Computed values

| compound | symmetry | system | method | remark | static permittivity | expt. |
|---|---|---|---|---|---|---|
| half-Heusler TaFeSb | F4̄3m | uniaxial strain ε = -3% along [110] | PBE | - | 36.2 | - |
| MgCdZnO₃ | P3m1 | under biaxial strain of -1% in the (112̄0) plane | PBEsol | doubtful | 17.6 | - |
| scandium orthoaluminate | R3c | under biaxial strain of +3% in the (0001) plane | PBEsol | - | 18.2 | - |
| alpha-quartz GeO2 | P3221 | - | PBE | - | 6.4 | GeO2 (phase not stated): static permittivity 7.44 (in the basal plane, 298 K, infrared) |
| GaAl₄P₅ | R3m | - | PBEsol | - | 10.9 | - |
| Na₂HgO₂ | I4/mmm | - | PBE | - | 7.2 | - |
| hafnium zirconate | I4₁/a | - | PBEsol | - | 55.8 | Hf0.5Zr0.5O2 (alloy, mixed orthorhombic/tetragonal): static permittivity 61 (298 K, 10 nm ALD film, oxygen-deficient (0.1 s ozone dose), 1 kHz, zero bias, small-signal capacitance) |
| orthorhombic magnesium silicon nitride | Pna2₁ | - | PBEsol | - | 8.7 | static permittivity 9.5 (powder) |
| H2CdO2 | P-3m1 | -2.4% biaxial strain in the (0001) plane | PBE+D3(BJ) | - | 7.9 | - |
| Ga₃P₂As | P3m1 | under 2 GPa pressure | PBEsol | - | 13.2 | - |
| Cs2SeBr6 | Fm-3m | -2.4% uniaxial strain along [111] | PBEsol | - | 8.2 | - |
| InAlN₂ | Cm | - | PBEsol | doubtful | 10.9 | - |
| magnesium monoxide | - | ε_biax = +3% in the (001) plane, all other strains zero | PBEsol | - | 12.7 | unstrained MgO (Fm-3m): static permittivity 9.6 (298 K) |
| 1T-hafnium(IV) sulfide | P3̄m1 | uniaxial strain ε = -1% along [11̄00] | PBE+D3(BJ) | - | 30.3 | unstrained HfS2 (CdI2 type, P-3m1): static permittivity 20.5 (in the basal plane, 298 K, from oscillator fit to reflectance, infrared reflectance) |
| B1 barium monotelluride | - | uniaxial strain ε = +1.2% along [001] | PBEsol | - | 13.0 | - |
| lanthanum pyrosilicate | P2₁/m | under biaxial strain of +0.5% in the (001) plane | PBEsol | - | 11.3 | - |